At the derived from AMSET without the carriers' screening of phonons (r²SCAN's bands fitted to HSE06's, with spin-orbit coupling), and from the phonons' Boltzmann equation (r²SCAN+rVV10) level, GeSe$_2$ in Fdd2 shows a peak p-type ZT at 900 K with the lattice thermal conductivity scaled from 300 K of 0.73.
According to DFT (r2SCAN), a (10-1)-oriented Al$_3$BN$_4$ surface in Cm has a surface energy per unit area of 2.03 J m⁻².
At the Meep, on PBEsol level, Pd$_3$AgBi in P2$_1$/m (gap: HSE06) shows a two-pitch best-focus delta of the mask of 7.9 nm and a photomask dense-line image contrast of 95.7 %.
According to DFT (r2SCAN), a (001)-oriented La$_2$Zr$_2$O$_5$S$_2$ surface in I4/mmm has a surface energy per unit area of 0.44 J m⁻².
At the hybrid DFT (HSE06) level, SrHgBr$_4$ in I4$_1$/a shows a theoretical E$_g$^dir of 3.26 eV.
According to DFT (r2SCAN), Y$_2$SiSe in I4$_1$/amd (remark: without scattering by electrons; metallic, and in good metals electrons carry most of the heat; the lattice part leaves out scattering by electrons, so may be too high) has a r2SCAN phonon thermal conductivity in the a direction at 300 K from Boltzmann transport theory of 22.51 W/m·K, a BTE-calculated b-direction phonon thermal conductivity κ$_{ph}$ at 300 K in r2SCAN of 22.51 W/m·K, a c-axis lattice thermal conductivity at 300 K from the Boltzmann transport equation with r2SCAN of 19.48 W/m·K, a directionally averaged lattice thermal conductivity κ$_l$ at 300 K for a monoisotopic composition (Peierls–Boltzmann equation, r2SCAN) of 22.40 W/m·K and a lattice thermal conductivity along the most conductive direction at 300 K (BTE, r2SCAN) of 22.51 W/m·K.
According to DFT (r2SCAN), Rb2AgCrCl6 in Fm-3m has a G-modulus of 13 GPa and an elastic modulus (E) of 35 GPa.
At the DFT (r2SCAN) level, Sc$_5$Al$_3$ in C2/m shows an enthalpy of formation of -0.34 eV per atom.
According to DFT (r2SCAN), CaPd2P2 in I4/mmm has a line resistivity at 8 nm linewidth and 300 K (square cross-section, r2SCAN with any spin-orbit coupling correction) of 20.0 uOhm cm, a τ$_{Drude}$(300 K) of 9.4 fs, a ρ$_{ph}$(77 K) from Ziman's formula (r2SCAN, with any SOC correction) of 3.48 uOhm cm, an unscreened plasma frequency ω$_p$ from the r²SCAN functional of 5.10 eV, a temperature coefficient of the phonon-limited resistivity at 300 K (r2SCAN, with any spin-orbit correction) of 0.362 % per K and a resistivity along the most resistive direction divided by that along the least resistive (r²SCAN, any spin-orbit correction included) of 2.65.
At the G₀W₀@r²SCAN level, Ba$_2$PbBiO$_6$ in C2/m shows a Fermi-level band narrowing in r2SCAN-based single-shot GW of -12 %, a r2SCAN+G0W0 occupied QP bandwidth of 9.22 eV and a G0W0 quasiparticle weight at the Fermi level (r2SCAN starting point) of 0.67.
According to DFT (r2SCAN), the (112) surface of Y3Al4 in Immm has a WF of 3.50 eV.
According to r²SCAN+rVV10, RhHgTl$_3$ in Pm-3m has a bulk modulus B of 55 GPa.
According to DFT (r2SCAN), CaPaF$_6$ in Fm-3m has a density of 3.62 g/cm^3, an energy relative to competing phases of 46 meV per atom and an E$_{coh}$ per atom of 5.85 eV per atom.
At the r²SCAN+rVV10 level, Hf3Zn5 in Cmmm shows a bulk modulus B of 121 GPa.
According to DFT (r2SCAN), Na$_3$Ti$_8$O$_{16}$ in Pm has a bulk modulus B of 152 GPa.
At the DFT (r2SCAN) level, NiTiF$_6$ in R-3 shows a G-modulus of 34 GPa and an elastic modulus (E) of 69 GPa.
According to linear response in r²SCAN, YZr2N3 in I4/mmm has an electron-phonon coupling constant λ of 0.70.
At the DFT (r2SCAN) level, Nb2FeB2 in P4/mbm shows a maximum atomic magnetic moment μ$_{max}$ of 2.34 Bohr magnetons, a magnetization of 0.00 T, a modulus of the electron spin polarization P(E$_F$) of 0.00 % and an energetic preference for ferromagnetism over the lowest-lying alternative ordering of -50 meV per magnetic atom.
At the hybrid DFT (HSE06) level, SrGe(BO$_3$)$_2$ in R-3 shows an enthalpy of formation of -2.48 eV per atom.
According to DFT (r2SCAN), a (101)-oriented BaZn$_2$Sb$_2$ surface in Pnma has a surface energy per unit area of 0.50 J m⁻².
At the DFT (r2SCAN) level, PtSiSb in Pbca shows an average volume per atom of 19.5 Å³/atom. When it is measured, the volume is 18.99 Å³/atom (diffraction).
At the DFT (r2SCAN) level, a (114)-oriented ordered Mg$_{0.5}$Hg$_{0.5}$Sn$_{0.5}$Si$_{0.5}$P$_2$ surface in I-4 shows a surface energy per unit area of 0.84 J m⁻².
At the isotropic Eliashberg theory in r²SCAN level, La$_2$Pt$_4$Cu$_3$ in Cmce shows an isotropic Eliashberg T$_c$ of 0.0 K.
At the r²SCAN+rVV10 level, Mn$_3$Pd$_7$ in Cmmm (remark: the magnetic order is undecided) shows a maximum atomic magnetic moment μ$_{max}$ of 4.17 Bohr magnetons, a magnetization of 0.38 T, a modulus of the electron spin polarization P(E$_F$) of 6 % and an energetic preference for ferromagnetism over the lowest-lying alternative ordering of -56 meV per magnetic atom.
According to DFT (r2SCAN), AsPO$_5$ in P2$_1$2$_1$2$_1$ has an electronic contribution to the dielectric constant of 3.10.
According to DFT (r2SCAN), AgZn$_2$InTe$_4$ in I-42m has a density of 5.74 g/cm^3, an energy relative to competing phases of 11 meV per atom and an E$_{coh}$ per atom of 2.62 eV per atom.
At the HSE06 with spin-orbit coupling where it matters, at 300 K level, Ca$_3$Ge$_2$As$_4$ in P2$_1$/c shows a m*$_{DOS}$,e (HSE06) of 1.30 mₑ.
At the r²SCAN, with independent particles level, ScHfSn in P4/nmm shows an extinction coefficient k of the film at 248 nm of 1.97 and a real part of the film's complex refractive index at 248 nm of 2.28.
According to DFT (r2SCAN), Mn$_4$N$_3$ in I4/mmm has a maximum atomic magnetic moment μ$_{max}$ of 3.33 Bohr magnetons, a magnetization of 0.13 T, a modulus of the electron spin polarization P(E$_F$) of 47 % and an energetic preference for ferromagnetism over the lowest-lying alternative ordering of -198 meV per magnetic atom.
At the DFT (r2SCAN) level, Sc$_2$BiS in R-3m shows a superconducting gap variation over the Fermi surface (r2SCAN) of 48 %, an intrinsic coherence length ξ$_0$ from r²SCAN of 323 nm, a r2SCAN London penetration depth λ$_L$ in the clean limit of 67 nm, a twice the first moment of the Eliashberg function α²F(ω) in r2SCAN of 221 meV², an ω$_{log}$ (r2SCAN) of 17.9 meV and a depairing critical current density in the clean limit of 7.01 MA/cm².
At the HSEsol level, Ba$_3$SeO$_6$ in C2/m shows a theoretical E$_g$^dir of 4.90 eV, a theoretical energy gap including spin-orbit interaction of 4.76 eV, a density of 6.39 g/cm^3 and an energy relative to competing phases of -19 meV per atom.
At the r²SCAN+rVV10 level, a (210)-oriented ordered In$_{0.75}$Al$_{0.25}$Sb surface in P-43m shows a surface energy per unit area of 0.74 J m⁻².